{"formula": "FeMoB2", "sg": "Pmc21, No. 26", "case": "(100)-plane biaxial strain: -1%", "xc": "SevenNet-l3i5 (machine-learned potential)", "energy relative to the unstrained structure [meV atom⁻¹]": 2.509, "avg. in-plane stress (+ = tension) [GPa]": -4.303}
{"formula": "LiMg", "sg": "Pm-3m, No. 221", "case": "in the MgAg lattice", "xc": "PBE", "elastic modulus C44 [GPa]": 33.14, "Hill-averaged Poisson ratio": 0.255, "longitudinal acoustic velocity (polycrystalline average) [km/s]": 6.697, "transverse wave speed cT in a polycrystalline solid [km/s]": 3.838, "elastic Debye temperature θD [K]": 479.8}
{"formula": "SnGeO3", "sg": "C2/m, No. 12", "case": "(001)-plane biaxial strain: -1.5%", "xc": "r2SCAN+D3(BJ)", "remark": "doubtful", "me* [m₀]": 0.28}
{"formula": "PtSnS4", "sg": "P2/m, No. 10", "xc": "PBE+D3(BJ)", "directionally averaged hole effective mass (harmonic mean) [m₀]": 0.496, "Voigt–Reuss–Hill shear modulus [GPa]": 30.13, "Young's modulus E in the Hill approximation [GPa]": 73.88, "Hill-averaged Poisson ratio": 0.226}
{"formula": "NiPdGeSi", "sg": "Pm, No. 6", "xc": "PET-OMat-S (machine-learned potential)", "K0 [GPa]": 136}
{"formula": "Nb2SrLi2O7", "sg": "Cmcm, No. 63", "case": "(001)-plane biaxial strain: -1.5%", "xc": "PBE", "maximum distance from O to its first-shell neighbors [angstrom]": 2.157, "lattice strain perpendicular to the (001) planes [%]": 1.011}
{"formula": "ordered Ge0.1Si0.9", "sg": "I-4m2, No. 119", "case": "+1.6% [100] uniaxial strain", "xc": "PBE", "directionally averaged hole effective mass (harmonic mean) [m₀]": 0.207}
{"formula": "wurtzite GaN", "sg": "P63mc", "case": "on the lattice of AlN", "xc": "LDA", "K0 [GPa]": 301, "experiment": "unstrained GaN (wurtzite, P63mc): bulk modulus = 195 GPa"}
{"formula": "PdNiGe2", "sg": "Pmn21", "xc": "rev-vdW-DF2", "calculated bandgap energy [eV]": 0.00}
{"formula": "ordered Ga0.5Al0.5Sb0.75As0.25", "sg": "Cm, No. 8", "xc": "PBE", "remark": "doubtful: the gap is so narrow that the bands may be inverted", "me* [m₀]": 0.04}
{"formula": "orthorhombic ScGdO3", "xc": "SCAN", "magnetic moment [Bohr magnetons per atom]": 1.40}
{"formula": "CaSO4", "sg": "F-43m, No. 216", "case": "+1% [001] uniaxial strain", "xc": "PBE+D3(BJ)", "remark": "doubtful: differences from other cells or methods may come from unequal k-meshes, smearings or other settings; without LO-TO splitting", "ω_max(Γ) [1/cm]": 1087, "experiment": "unstrained CaSO4 (Cmcm): highest zone-centre phonon = 1160 cm⁻¹ (Raman)"}
{"formula": "Cu4As2S", "sg": "P4/mmm, No. 123", "xc": "PET-OMat-S (machine-learned potential)", "remark": "without LO-TO splitting", "ω_max(Γ) [1/cm]": 228}
{"formula": "ordered Y3Ga0.5Al0.5C", "sg": "P4/mmm, No. 123", "xc": "PET-OMat-S (machine-learned potential)", "volume [Å^3/atom]": 23.1}
{"formula": "MnFe5Co", "sg": "Cm", "xc": "MEAM (force field)", "volume [Å^3/atom]": 11.7}
{"formula": "RuSe2", "sg": "P63/mmc, No. 194", "xc": "PET-OMAD-S (machine-learned potential)", "remark": "doubtful: it includes the strain energy of another functional's geometry", "formation enthalpy [eV per atom]": -0.15, "experiment": "RuSe2 (Pa-3): formation enthalpy = -160 kJ/mol, or -0.56 eV per atom (at 298 K, from decomposition pressures)"}
{"formula": "GaB5N6", "sg": "P-62m, No. 189", "xc": "rev-vdW-DF2", "directionally averaged hole effective mass (harmonic mean) [m₀]": 0.923}
{"formula": "ordered W0.75Mo0.25S2", "sg": "P-6m2, No. 187", "xc": "PBE+D3(BJ)", "calculated bandgap energy [eV]": 0.83, "experiment": "W0.75Mo0.25S2 (alloy, P63/mmc): band gap = 2.27 eV (1 layer, 300 K, scanning tunnelling spectroscopy)"}
{"formula": "Ag3BrI2", "sg": "P-3m1", "xc": "WC", "me* [m₀]": 0.27}
{"formula": "Ruddlesden-Popper TiSr2O4", "case": "pressurized to 6 GPa", "xc": "r²SCAN", "cell parameter a [angstrom]": 3.844, "unit cell dimension c [angstrom]": 12.45, "ρ_calc [g/cc]": 5.184, "mean nearest-neighbor separation [angstrom]": 2.083, "shortest center-to-vertex distance in the O coordination polyhedron [angstrom]": 1.922, "maximum distance from O to its first-shell neighbors [angstrom]": 1.981, "experiment": "TiSr2O4 (I4/mmm) at ambient pressure: density = 4.7 g/cm³; TiSr2O4 (tetragonal layered perovskite, I4/mmm) at ambient pressure: a = 3.879, c = 12.593 Å (powder, from SrCO3 + TiO2, annealed 1100 C, X-ray diffraction)"}
{"formula": "TiV2NbO8", "sg": "Cmmm", "case": "-1% biaxial strain in the (001) plane", "xc": "PET-OMat-S (machine-learned potential)", "energy relative to the unstrained structure [meV atom⁻¹]": 1.988, "avg. in-plane stress (+ = tension) [GPa]": -2.825}
{"formula": "Ru5Co2MnNi2", "sg": "P4/mmm", "xc": "PBEsol", "calculated bandgap energy [eV]": 0.00}
{"formula": "MoSnSSe3", "sg": "P3m1, No. 156", "xc": "revPBE", "electronic density of states near the Fermi level (within about 0.2 eV) [states/eV per atom]": 0.177}
{"formula": "Ag2MnOF4", "sg": "Cmcm", "xc": "r²SCAN", "calculated k-mesh bandgap (can be wider than the actual bandgap, values under 0.1 eV given as 0) [eV]": 0.00}